* Sr5Bi2O2 in P4/mmm: DFT-HSE06 cell parameter a 5.085 Å, cell length c 10.06 Å, volumetric mass density 5.670 g/cm^3, average nearest-neighbor distance ⟨d_NN⟩ 2.721 Å, average distance between Sr and its 2 nearest neighbours 2.541 Å
* InAl4As2Sb3 in #8: DFT-HSE06 cell parameter a 14.12 Å, cell length b 4.273 Å, cell length c 10.48 Å, volumetric mass density 4.450 g/cm^3, average nearest-neighbor distance ⟨d_NN⟩ 2.567 Å, β angle of the conventional unit cell 119.4 °
* MgSc2ZrO in P4/mmm: DFT-r2SCAN cell parameter a 4.436 Å, cell length c 4.559 Å, volumetric mass density 4.099 g/cm^3, average nearest-neighbor distance ⟨d_NN⟩ 2.414 Å
* NaAlSnTeSe3 in #1: DFT-r2SCAN cell parameter a 6.518 Å, cell length b 6.716 Å, cell length c 6.845 Å, volumetric mass density 4.003 g/cm^3, average nearest-neighbor distance ⟨d_NN⟩ 2.521 Å, min. Sn–1NN distance 2.551 Å
* Sr8RuIr3 in #221, uniaxial [111] strain of +2%: DFT-r2SCAN cell parameter a 7.231 Å, volumetric mass density 6.059 g/cm^3, average nearest-neighbor distance ⟨d_NN⟩ 3.112 Å, min. Ru–1NN distance 3.118 Å, first-shell Ru bond distance (max.) 3.203 Å, mean transverse strain ε_trans -0.810 %
* FeAl in #74, P = 6 GPa: DFT-r2SCAN (remark: doubtful: the cells may differ in a second way, such as a distortion that only some of them made, so their differences needn't come from the stated change) cell parameter a 2.877 Å, cell length b 4.110 Å, cell length c 8.325 Å, volumetric mass density 5.590 g/cm^3, average nearest-neighbor distance ⟨d_NN⟩ 2.435 Å, min. Fe–1NN distance 2.353 Å [observed: FeAl (Pm-3m) at ambient pressure: density 5.56 g/cm³]
* BeZnTe2 in R3m: DFT-r2SCAN cell parameter a 4.164 Å, cell length c 20.45 Å, volumetric mass density 5.346 g/cm^3, average nearest-neighbor distance ⟨d_NN⟩ 2.501 Å, average distance between Te and its 4 nearest neighbours 2.554 Å
* HfPdAgAl in #216, P = 5 GPa: DFT-r2SCAN cell parameter a 6.400 Å, volumetric mass density 10.63 g/cm^3, average nearest-neighbor distance ⟨d_NN⟩ 2.771 Å, min. Hf–1NN distance 2.771 Å, first-shell Hf bond distance (max.) 2.771 Å, relative volume change -3.045 %
* Li3PSe4 in #121: DFT-r2SCAN cell parameter a 5.927 Å, cell length c 10.49 Å, volumetric mass density 3.315 g/cm^3, average nearest-neighbor distance ⟨d_NN⟩ 2.349 Å
* chalcopyrite AgGaTe2, (110) biaxial strain, ε = -1.5%: DFT-HSE06 cell parameter a 6.373 Å, cell length c 11.96 Å, volumetric mass density 5.919 g/cm^3, average nearest-neighbor distance ⟨d_NN⟩ 2.661 Å, min. Te–1NN distance 2.623 Å, first-shell Te bond distance (max.) 2.793 Å [observed: unstrained AgGaTe2 (chalcopyrite, I-42d): a = 6.301, c = 11.96 Å (298 K), density 6.05 g/cm³ (X-ray)]
* FeB-type TiSi in #62, (001) biaxial strain, ε = +0.5%: DFT-r2SCAN cell parameter a 6.536 Å, cell length b 3.653 Å, cell length c 4.975 Å, volumetric mass density 4.247 g/cm^3, average nearest-neighbor distance ⟨d_NN⟩ 2.479 Å, min. Si–1NN distance 2.397 Å [observed: TiSi (Pnma): a = 6.55, b = 3.64, c = 4.99 Å (published cell of synthetic TiSi, on the paper's own axes); unstrained TiSi (FeB type, Pnma): density 4.34 g/cm³]
* BaGaH5 in #216: DFT-HSE06 cell parameter a 6.984 Å, volumetric mass density 4.135 g/cm^3, average nearest-neighbor distance ⟨d_NN⟩ 1.966 Å
* Mg5SSe4 in #71: DFT-r2SCAN cell parameter a 3.830 Å, cell length b 5.423 Å, cell length c 19.17 Å, volumetric mass density 3.917 g/cm^3, average nearest-neighbor distance ⟨d_NN⟩ 2.685 Å
* Sc3As2S in Immm, -3% biaxial strain in the (100) plane: DFT-r2SCAN cell parameter a 3.883 Å, cell length b 5.232 Å, cell length c 11.09 Å, volumetric mass density 4.668 g/cm^3, average nearest-neighbor distance ⟨d_NN⟩ 2.616 Å, min. Sc–1NN distance 2.616 Å
* CdHg2ZnTe4 in #115: DFT-HSE06 cell parameter a 4.562 Å, cell length c 12.94 Å, volumetric mass density 6.716 g/cm^3, average nearest-neighbor distance ⟨d_NN⟩ 2.780 Å, min. Zn–1NN distance 2.696 Å, first-shell Zn bond distance (max.) 2.696 Å
* Rb3RhH6 in Fm-3m: DFT-r2SCAN cell parameter a 8.695 Å, volumetric mass density 3.692 g/cm^3, average nearest-neighbor distance ⟨d_NN⟩ 2.057 Å, min. H–1NN distance 1.665 Å, first-shell H bond distance (max.) 1.665 Å
* SrGeF6 in #148: DFT-PBEsol (remark: doubtful) cell parameter a 5.654 Å, cell length c 14.57 Å
* Pb4GeSn3 in #35, uniaxial [001] strain of +2.4%: DFT-r2SCAN cell parameter a 9.227 Å, cell length b 9.352 Å, cell length c 6.882 Å, volumetric mass density 7.033 g/cm^3, average nearest-neighbor distance ⟨d_NN⟩ 2.811 Å, min. Pb–1NN distance 2.797 Å
* SrLaAuSTe2 in #63: DFT-r2SCAN cell parameter a 4.415 Å, cell length b 14.66 Å, cell length c 10.92 Å, volumetric mass density 6.683 g/cm^3, average nearest-neighbor distance ⟨d_NN⟩ 2.807 Å, min. Au–1NN distance 2.643 Å
* HfCr5Ga2 in #115: DFT-r2SCAN cell parameter a 4.733 Å, cell length c 4.702 Å, volumetric mass density 9.112 g/cm^3, average nearest-neighbor distance ⟨d_NN⟩ 2.325 Å
* ScZrTe in #129: DFT-r2SCAN cell parameter a 4.119 Å, cell length c 8.059 Å, volumetric mass density 6.406 g/cm^3, average nearest-neighbor distance ⟨d_NN⟩ 2.916 Å
* CaFe2Si2 in #69: DFT-r2SCAN cell parameter a 5.443 Å, cell length b 5.447 Å, cell length c 10.53 Å, volumetric mass density 4.423 g/cm^3, average nearest-neighbor distance ⟨d_NN⟩ 2.495 Å, average distance between Fe and its 4 nearest neighbours 2.371 Å
* Sr2Zn3Al in #8: DFT-PBEsol cell parameter a 10.81 Å, cell length b 4.635 Å, cell length c 7.685 Å, volumetric mass density 4.763 g/cm^3, average nearest-neighbor distance ⟨d_NN⟩ 2.843 Å, β angle of the conventional unit cell 133.8 °
* MgGeN2 in #122: DFT-r2SCAN cell parameter a 4.676 Å, cell length c 8.577 Å, volumetric mass density 4.425 g/cm^3, average nearest-neighbor distance ⟨d_NN⟩ 1.923 Å, min. Ge–1NN distance 1.871 Å, first-shell Ge bond distance (max.) 1.871 Å [observed: MgGeN2 (Pna21): density 4.41 g/cm³ (X-ray density, X-ray powder diffraction)]
* HfS2Br2 in #2: HSE06+D3 cell parameter a 6.700 Å, cell length b 6.846 Å, cell length c 7.380 Å, volumetric mass density 5.023 g/cm^3, average nearest-neighbor distance ⟨d_NN⟩ 2.405 Å, average distance between Br and its 2 nearest neighbours 2.732 Å
* Sc2TiIn3 in #123: DFT-r2SCAN cell parameter a 3.118 Å, volumetric mass density 6.287 g/cm^3, average nearest-neighbor distance ⟨d_NN⟩ 3.074 Å, average distance between Ti and its 12 nearest neighbours 3.059 Å
* WO3 in #113: DFT-HSE06 cell parameter a 7.542 Å, cell length c 3.899 Å, volumetric mass density 6.943 g/cm^3, first-shell O bond distance (max.) 2.014 Å [observed: WO3 (monoclinic, P21/c): density 7.2 g/cm³]
* Ga3PSb2 in #119, P = 1.5 GPa: DFT-r2SCAN cell parameter a 4.147 Å, cell length c 17.57 Å, volumetric mass density 5.316 g/cm^3, average nearest-neighbor distance ⟨d_NN⟩ 2.512 Å, min. P–1NN distance 2.429 Å, first-shell P bond distance (max.) 2.429 Å
* rocksalt AlN: DFT-r2SCAN cell parameter a 4.034 Å, volumetric mass density 4.148 g/cm^3, average nearest-neighbor distance ⟨d_NN⟩ 2.017 Å, average distance between Al and its 6 nearest neighbours 2.017 Å [observed: a = 4.043 Å (rock salt (B1)); AlN (P63mc): density 3.3 g/cm³ (ceramic, 99% purity)]
* CaLaPt4 in #216: DFT-r2SCAN cell parameter a 7.740 Å, volumetric mass density 13.74 g/cm^3, average nearest-neighbor distance ⟨d_NN⟩ 2.887 Å
* TiSi4C5 in I-4, +2.4% biaxial strain in the (001) plane: DFT-r2SCAN cell parameter a 7.164 Å, cell length c 4.348 Å, volumetric mass density 3.278 g/cm^3, average nearest-neighbor distance ⟨d_NN⟩ 1.919 Å, min. C–1NN distance 1.903 Å, first-shell C bond distance (max.) 2.045 Å
* VMo in Fd-3m: DFT-r2SCAN cell parameter a 6.136 Å, volumetric mass density 8.446 g/cm^3, average nearest-neighbor distance ⟨d_NN⟩ 2.657 Å